First-principles data

tetragonal AlMn5Hf2B2 (P4/mbm)
functional: r2SCAN meta-GGA
calculated Eg (with SOC): 0.00 eV

orthorhombic Bi2CdBaKCs (Pmc2_1)
functional: r²SCAN+rVV10
occupation n_5p per Cs atom: 6.0
normalized first moment of the occupied Cs 5p projected density of states about EF: -9.75 eV
occupation n_3p per K atom: 6.0
normalized first moment of the occupied K 3p projected density of states about EF: -15.65 eV
occupation n_5p per Ba atom: 6.0
normalized first moment of the occupied Ba 5p projected density of states about EF: -13.57 eV

cubic Tb3Se4 (I-43d)
functional: r2SCAN meta-GGA
V/N: 23.4 A^3/atom
experimental value: volume = 23.60 Å³/atom (diffraction)

tetragonal Ru2TaMg (P4/mmm)
functional: r2SCAN meta-GGA
imaginary part of the interband dielectric function at 3 eV: 20
imaginary part of the interband dielectric function at 5 eV: 15